Formula  Space group  System  Functional  Remark  Result  expt.
YMn2Co2  I4/mmm  +0.5% biaxial strain in the (110) plane  DFT-r2SCAN  doubtful  average volume per atom 16 Å³/atom  -
triclinic C₉H₇P₃  P1̄, no. 2  -  HSE06+D3(BJ)  doubtful: it includes the strain energy of another functional's geometry  formation energy from the elements 0.3 eV per atom  -
Sr2In6Si  P-3m1  -  DFT-PBEsol  -  B_0 44 GPa  -
monoclinic HgPb₅S₆  C2/m, no. 12  biaxially strained by +1.6% in the (001) plane  DFT-HSE06  -  calculated lowest direct bandgap 1.490 eV; strain energy 2.837 meV per atom; ⟨σ_∥⟩ (tension positive) 1.139 GPa  -
tetragonal Cl₅Rb₂SbSe  I4mm, no. 107  -  PET-MAD-S 1.6 (machine-learned potential)  -  lowest zone-centre optic mode frequency (negative when imaginary) 18.19 cm^-1  -
trigonal Hg₃Mg₃Se₄Te₂  P3m1, no. 156  under 3 GPa pressure  DFT-HSE06  -  calculated band-gap energy 0.5 eV  -
hexagonal Al₃CoCuHf₃Pd  P6̄, no. 174  -  DFT (LDA)  -  electronic DOS in a window of about ±0.2 eV centered on the Fermi energy 0.381 states/eV per atom  -
hexagonal Au₂Bi₃  P6₃/mmc, no. 194  -  mBEEF  -  electronic DOS in a window of about ±0.2 eV centered on the Fermi energy 0.443 states/eV per atom  -
trigonal B₂Hf₃N  P3̄m1, no. 164  +1.2% [0001] uniaxial strain  DFT-r2SCAN  -  mean strain normal to the load axis -0.292 %  -
triclinic S₅SeSn₄Te₂  P1, no. 1  -  DFT (LDA)  -  electronic DOS in a window of about ±0.4 eV centered on the Fermi energy 0.172 states/eV per atom  -
hexagonal Al₃Fe₂RhTa₃  P6̄2m, no. 189  -  DFT-HSE06  without LO-TO splitting  maximum zone-center phonon frequency (no LO-TO splitting) 396 cm^-1  -
Pt2PdMn3  P3m1  spins alternating (11-20) planes  DFT-PBEsol  -  calculated band-gap energy 0.0 eV  -
WPt6Ti5  Cmmm  on the lattice of WRu6Ti5  DFT-r2SCAN  -  electronic DOS in a window of about ±0.4 eV centered on the Fermi energy 0.854 states/eV per atom  -
L21 Co₂FeGa  -  under 6 GPa pressure  DFT (LDA)  -  magnetization M 1.2 μ_B/atom  Co2FeGa (Fm-3m) at ambient pressure: saturation moment per atom 1.292 μB
cubic BaBiHgNa  F4̄3m, no. 216  -  B3LYP  -  calculated lowest direct bandgap 1.511 eV  -
AgGaSTe  R3m  -  r²SCAN+D3(BJ)  -  average volume per atom 23 Å³/atom  -
hexagonal close-packed Mg  -  biaxially strained by +3% in the (0001) plane  DFT-PBEsol  doubtful: the k-mesh, or the interpolation on it, may be too coarse  strain energy 8.099 meV per atom; ⟨σ_∥⟩ (tension positive) 2.264 GPa  -
Cu8Ge  I4/mmm  -  PET-OMat-S (machine-learned potential)  -  formation energy from the elements 0.0 eV per atom  -
hexagonal BCLi  P6₃/mmc, no. 194  -  DFT-r2SCAN  -  electron band mass 0.20 m₀  -
monoclinic C₄H₇BrINTe₂  Cc, no. 9  -  DFT-HSE06  -  calculated band-gap energy 2.7 eV  -
triclinic C₂₆H₈Br₂F₁₄N₂O₄  P1̄, no. 2  under 2 GPa pressure  HSE06+D3  doubtful: two programs disagree under rVV10  a 5.176 Å; b lattice parameter 10.62 Å; c 10.89 Å; volume change -10.64 %  -
hexagonal O₂Ti  P6₃/mmc, no. 194  under 4 GPa pressure  DFT-PBEsol  -  average volume per atom 23 Å³/atom  O2Ti (P42/mnm) at ambient pressure: volume 10.38 Å³/atom (diffraction)
ferroelectric orthorhombic O₂Zr  -  -  BLYP  -  harmonic mean of the directional hole effective masses 1.892 m₀  -
orthorhombic Al₄CuNiRh₂  Amm2, no. 38  under 5 GPa pressure  DFT-HSE06  -  electronic DOS in a window of about ±0.2 eV centered on the Fermi energy 0.258 states/eV per atom  -
tetragonal AlAuS₂  P4₂/m, no. 84  -  DFT-PBEsol  doubtful: it relaxed to a cell whose proportions differ from the given one's by over 8%  static ε_r 6  -
tetragonal Al₄BaPbS₈  P422, no. 89  biaxially strained by -1.5% in the (100) plane  MS1  -  calculated lowest direct bandgap 3.647 eV  -
Mo3RuIrPt  Amm2  at 8 GPa  DFT-r2SCAN  -  longest Pt–X distance (X = first-shell neighbor) 2.815 Å; volume change -2.462 %  -
trigonal Au₂In₂Sb  P3m1, no. 156  under 1 GPa pressure  BEEF-vdW  -  average volume per atom 26 Å³/atom  -
Fe6AlGe2  P-62m  -  MACE-MPA-0 (machine-learned potential)  -  formation energy from the elements -0.1 eV per atom  -
monoclinic Br₂NSbSr₄  P2₁/m, no. 11  -  AM05  doubtful: it includes the strain energy of another functional's geometry  formation energy from the elements -1.5 eV per atom  -
orthorhombic Al₅Zn  Cmmm, no. 65  -  DFT-PBEsol  -  lowest zone-centre optic mode frequency (negative when imaginary) 106.6 cm^-1  -
trigonal CrInO₄  P3̄m1, no. 164  -  mBEEF  -  calculated lowest direct bandgap 2.496 eV  -